DFT results

Compound & Symmetry & Case & Functional & Remark & Mean atomic volume [A^3/atom] & lab value \\
\hline
Mn$_2$Co$_2$PdPt$_5$Ni$_6$ & Fmm2 & - & DFT-PBEsol & - & 12.5 & - \\
ordered Ga$_{0.4}$Al$_{0.6}$As$_{0.8}$Sb$_{0.2}$ & Imm2 & - & PET-OMat-S (machine-learned potential) & - & 24.9 & - \\
WMoSi3C5 & R3m & - & MACE-MPA-0 (machine-learned potential) & - & 11.4 & - \\
CdTiGa$_2$ & P4/mmm & - & WC & - & 16.5 & - \\
HgPbSSe & P2/m & at 1.5 GPa & DFT (r2SCAN) & - & 25.5 & - \\
TaS2 & Pa-3 & - & rVV10 & - & 19.2 & TaS2 (Fmm2): volume 35.06 Å³/atom (diffraction) \\
PbSnTeSe & Pmm2 & uniaxial strain ε = -0.5% along [100] & MS-B86bl & - & 31.5 & - \\
CuNCO & Cm & - & DFT-PBEsol & - & 13.5 & - \\
CaCdMn$_8$As$_4$ & P2/m & - & DFT (r2SCAN) & doubtful: the cells may be in different spin or electronic states, so their differences needn't come from the stated change & 18.7 & - \\
SiPd$_2$ & I4/mmm & - & DFT (r2SCAN) & - & 14.0 & SiPd2 (P-62m): volume 13.94 Å³/atom (diffraction) \\
Y$_4$Sc$_3$GaO$_{12}$ & P$\bar{1}$ & - & DFT (r2SCAN) & - & 12.0 & - \\
La$_6$FeCoSn$_2$ & I4mm & uniaxial strain ε = -1% along [100] & DFT-PBEsol & - & 27.8 & - \\
HfPtO$_4$ & Cmmm & Cmmm starting structure & HSE06+D3 & - & 11.5 & - \\
CuGe$_2$P$_3$ & Cc & at 1 GPa & PET-OMAD-S (machine-learned potential) & - & 18.7 & - \\
Lu$_2$Mo$_2$C$_3$ & C2/m & - & SevenNet-l3i5 (machine-learned potential) & - & 14.2 & - \\
KCl$_2$ & Fm$\bar{3}$m & - & vdW-DF-cx & - & 31.8 & - \\
RbKH2I4 & I4 & - & MACE-MPA-0 (machine-learned potential) & - & 37.7 & - \\
B2PAs & P3m1 & +1.2% biaxial strain in the (0001) plane & PET-OMat-S (machine-learned potential) & - & 13.2 & - \\
Zr$_4$Cu & C2/m & - & DFT-PBEsol & - & 20.0 & - \\
CrPt$_6$Cu & Fm$\bar{3}$m & - & DFT-PBEsol & - & 14.2 & - \\
Pb$_2$V$_3$O$_8$ & C2/m & - & SevenNet-l3i5 (machine-learned potential) & - & 14.1 & - \\
RuCu$_3$Ni$_5$ & I$\bar{4}$m2 & - & PET-OMat-S (machine-learned potential) & - & 13.7 & - \\
ordered Sr$_{0.5}$Ca$_{1.5}$IrAgN & Pmma & - & DFT (r2SCAN) & - & 20.0 & - \\
CoNiAgCu & Pmm2 & - & DFT (LDA) & - & 11.8 & - \\
BaSnO$_3$ & R$\bar{3}$ & at 5 GPa & mBEEF & - & 15.6 & BaSnO3 (Pm-3m) at ambient pressure: volume 13.87 Å³/atom (diffraction) \\
Hf$_2$TiO & Cc & - & hybrid DFT (HSE06) & - & 16.0 & - \\
Pd$_2$ScTe$_3$ & P$\bar{3}$m1 & - & TM & doubtful: it relaxed to a cell whose proportions differ from the given one's by over 8% & 23.2 & - \\
PdV$_2$AsTe & P2$_1$/m & - & SevenNet-0 (machine-learned potential) & - & 18.6 & - \\
Sn$_5$C & Fmmm & - & PET-OMAD-S (machine-learned potential) & - & 29.7 & - \\
Pb$_7$STe$_6$ & R$\bar{3}$m & at 2 GPa & GFN1-xTB (tight binding) & - & 28.4 & - \\
MgTiFe4 & F-43m & +0.5% uniaxial strain along [111] & r²SCAN+rVV10 & doubtful & 13.5 & - \\
SiH$_4$ & C2/c & at 2 GPa & r²SCAN+D3(BJ) & doubtful: two programs disagree under rev-vdW-DF2 & 9.8 & - \\